DFT results

crystal; symmetry; case; functional; V/N [Å^3/atom]; experimental value
titanium platinum nickel silicide TiPt2NiSi4; #6; -; MACE-MPA-0 (machine-learned potential); 14.6; -
ruthenium nickel silicide Ru3NiSi4; #6; biaxial ε_∥ = -2.4%, (100) plane; PET-OMat-S (machine-learned potential); 13.0; -
CsPbBr3; I4/mcm; -; r²SCAN; 40.5; CsPbBr3 (Pnma): volume = 39.66 Å³/atom (293 K, diffraction)
GaAlAs2; P3m1; -; SCAN; 22.8; -